Simulation summary

r2SCAN0 run on Mg4SSe2Te (P-4m2), -1.6% strain applied along the [110] axis finished: computed band gap = 3.7 eV
SevenNet-0+D3(BJ) (machine-learned potential) run on Mn2HgCd3Te6 (P3m1), at the lattice parameters of Cd3HgZn2Te6 (remark: without LO-TO splitting) finished: ω_max(Γ) = 193 cm-1
GGA-PBEsol run on NaBiHf2O6 (Imm2), +2% uniaxial strain along [001] finished: average volume per atom = 13 Å3/atom
r²SCAN run on Pb5SnSi2 (I-4) finished: density of states within about 0.4 eV of the Fermi energy = 0.167 states/eV per atom
GGA-PBEsol run on Fe2Pb2OS2F2 (I4/mmm), P = 6 GPa finished: average volume per atom = 14 Å3/atom
r²SCAN run on AlGaIn2Sb4 (I-4) finished: average volume per atom = 32 Å3/atom
HSEsol run on ZrNbW2Ge2 (P4mm), on the lattice of ZrNbV2Ge2 finished: computed band gap = 0.0 eV
HSE run on Sn3AgBa (I4mm) finished: density of states within about 0.2 eV of the Fermi energy = 0.232 states/eV per atom
GGA-PBEsol run on ZnHgCd2Se3S (Pmm2) finished: computed minimum direct energy gap = 0.168 eV
PET-OMat-S (machine-learned potential) run on Ga2AlNAs2 (I-4m2) finished: formation enthalpy = -0.2 eV per atom
r²SCAN run on Pd5V (Cmmm) finished: average volume per atom = 15 Å3/atom
r2SCAN0 run on AlAcF6 (R-3m), P = 8 GPa finished: computed band gap = 11.7 eV
HSE run on MnTe (Cmc21), (100) in-plane biaxial strain of -2.4% finished: computed band gap = 2.9 eV; vs lab value: unstrained MnTe (NiAs type, P63/mmc): band gap = 1.3 eV
EAM (force field) run on Ag3PtTa2 (R-3m) finished: c44 = 42.19 GPa, polycrystalline Poisson's ratio ν (Hill average) = 0.370, longitudinal sound velocity vl (polycrystalline) = 3.994 km/s, isotropic aggregate VS = 1.813 km/s, elastic-constant Debye temperature TD = 235.2 K
PBEsol+U run on Sc2ZnSnO6 (R3) (remark: doubtful) finished: hole conductivity effective mass (directional harmonic mean) = 2.192 mₑ
r²SCAN run on CaO, [110]–[001] shear strain: +1.5% (remark: without LO-TO splitting) finished: ω_max(Γ) = 292 cm-1; vs lab value: unstrained CaO (Fm-3m): highest zone-centre phonon = 311 cm⁻¹